Simulation summary

[GGA-PBEsol] Ga4AsP3 [P-43m, cubic]: lattice parameter along the a axis = 5.493 angstrom
[r²SCAN] CsPbI2Cl [P4/mmm, tetragonal]: calculated E_gap = 1.8 eV
[GGA-PBE] zinc-blende mercury telluride(110) surface, 14.0 Å thin film (remark: doubtful: it includes the strain energy of another functional's geometry): surface energy per unit area = 0.1 J m-2
[mBJ] cristobalite-like boron phosphate, P_B^{×} center, 30-atom host supercell: calculated widest band gap in the vicinity of the Fermi level = 5.252 eV, calculated E_LUMO − E_HOMO = 5.252 eV
[GGA-PBEsol] TiTaGe2Si2(100) surface [C2, monoclinic], 4.3 Å thin film: surface energy per unit area = 1.7 J m-2
[vdW-DF-cx] PtPdGeSi(010) surface [Pmc2_1, orthorhombic], 6.2 Å thin film: work function = 4.7 eV
[HSEsol] boron nitride [P-6m2, hexagonal], 2D slab, 1-layer slab: calculated direct band gap = 6.088 eV [expt.: BN (hexagonal (layered), P63/mmc): smallest direct gap = 6.42 eV (film, 300 K, photocurrent excitation spectroscopy)]
[GGA-PBEsol] TaNb(100) surface [P2_1/m, monoclinic], 5.6 Å thin film: work function = 3.9 eV
[GGA-PBEsol] MoSiC2(11-20) surface [P3m1, trigonal], 4.6 Å thin film: work function = 4.6 eV
[GGA-PBEsol] niobium(110) surface, 9.3 Å thin film: surface energy per unit area = 2.3 J m-2 [expt.: Nb (Im-3m): mean surface energy = 2.21 J/m² (at melting point, in vacuum, zero creep)]
[GGA-PBEsol] Ge7C [Cm, monoclinic], Al_Ge center (site 6 of 7), dopant: Al, 3.57%: average DOS within approximately ±0.4 eV of the Fermi level = 0.126 states/eV per atom
[MACE-MPA-0 (machine-learned potential)] KH2OBrCl2 [Pc, monoclinic] (remark: doubtful): heat of formation = -1.2 eV atom⁻¹
[GGA-PBE] InAl4Sb5 [R3m, rhombohedral] (remark: without LO-TO splitting): highest Γ-point phonon frequency = 315 cm-1
[PBE+D3(BJ)] indium monoselenide [R3m, rhombohedral], 2D slab, 1-layer slab: cleavage energy Ecl = 0.3 J m-2
[PET-OMat-S (machine-learned potential)] NbFeB [P31m, trigonal], V_B^{×} center (6-fold site), 27-site supercell, all Δμ = 0 relative to the elemental phases: defect formation energy = 2.2 eV
[LDA] Si3C(11-20) surface [R3m, rhombohedral], 9.9 Å thin film (remark: doubtful: it includes the strain energy of another functional's geometry): surface energy per unit area = 1.1 J m-2
[GGA-PBEsol] B4 magnesium oxide: lattice parameter along the a axis = 3.301 angstrom, lattice constant c = 5.016 angstrom, density = 2.828 g/cm^3, mean nearest-neighbor separation = 1.974 angstrom, shortest interatomic distance = 1.974 angstrom [expt.: MgO (periclase, cubic, Fm-3m): density = 3.6 g/cm³]
[r²SCAN] ScInAlGaO6 [R3, rhombohedral]: calculated E_gap = 3.8 eV
[GGA-PBEsol] TaSi4C5 [R3m, rhombohedral], B_C center (site 5 of 5), dopant: B, 20%: average DOS within approximately ±0.4 eV of the Fermi level = 0.282 states/eV per atom
[GGA-PBE] BaNi2As2 [C2/m, monoclinic]: average DOS within approximately ±0.2 eV of the Fermi level = 0.743 states/eV per atom
[BLYP] silver(110) surface, 11.7 Å thin film: work function = 3.8 eV [expt.: work function = 4.5 eV (single crystal, (110) face)]
[HSE06@PBE] zinc oxide(10-10) surface, 8.5 Å thin film: ionization potential = 7.4 eV [expt.: ionisation energy = 8 eV ((10-10) face)]
[HSE06@PBE] La2OSe2 [Pnma, orthorhombic]: calculated E_gap = 2.7 eV
[GGA-PBEsol] BaSrSi4(100) surface [I-4m2, tetragonal], 4.5 Å thin film: mean nearest-neighbor separation = 2.605 angstrom, geometric slab thickness excluding atomic radii = 3.497 angstrom, shortest interatomic distance = 2.333 angstrom
[MACE-MPA-0 (machine-learned potential)] Pr2TiAlO6 [R-3, rhombohedral]: V/N = 12 Å³/atom
[MACE-MPA-0 (machine-learned potential)] Sc3In2N5(010) surface [Immm, orthorhombic], 4.6 Å thin film: surface energy per unit area = 1.1 J m-2
[GGA-PBEsol] monoclinic gallium oxide(100) surface, 11.9 Å thin film: ionization potential = 7.1 eV
[SevenNet-l3i5+D3(BJ) (machine-learned potential)] WMoSe4 [Cc, monoclinic], 2D slab, number of layers: 2: cleavage energy Ecl = 0.6 J m-2
[rev-vdW-DF2] WMoTe4 [Pmmn, orthorhombic], 2D slab, 1-layer slab: ionization potential = 5.0 eV
[GGA-PBE] Si4GeC3 [P-43m, cubic], V_Si^{×} center, 32-atom host supercell: mean outward relaxation of the nearest neighbours around the defect = -0.420 angstrom, largest displacement magnitude among host-lattice atoms = 1.734 angstrom
[GGA-PBE] AuCu(100) surface [Pmmn, orthorhombic], 8.4 Å thin film: average DOS within approximately ±0.2 eV of the Fermi level = 0.329 states/eV per atom
[rigid-ion Morse (force field)] Mg3ZnSiGeO8 [P3m1, trigonal]: transverse elastic wave velocity in the polycrystal = 2.759 km/s, Debye temperature from elastic constants = 416.4 K